Computed values

According to PBE0, NaCl-type HfC has an a-axis lattice constant of 4.642 angstrom. Measurements on it find a = 4.64 Å (powder, X-ray diffraction).
According to r2SCAN+rVV10, LaTe3 [Cmcm] has an a-axis lattice constant of 4.432 angstrom, a unit-cell edge length b of 26.629 angstrom and a unit-cell edge length c of 4.384 angstrom. Experimentally, it has a = 4.392, b = 26.245, c = 4.417 Å (powder XRD, on the paper's own axes).
According to optB88-vdW, V6O13 [C2/m] has an a-axis lattice constant of 11.923 angstrom, a unit-cell edge length b of 3.675 angstrom, a unit-cell edge length c of 10.166 angstrom and a crystallographic angle β of 100.73 deg. Experimentally, it has a = 11.922, b = 3.68, c = 10.138 Å (on the paper's own axes).
According to DFT (PBEsol), SrO2 [I4/mmm] has an a-axis lattice constant of 3.514 angstrom and a unit-cell edge length c of 6.615 angstrom. Experimentally, SrO2 (I4/mmm) has a = 5.03 Å (CaC2 type, larger face-centred tetragonal cell).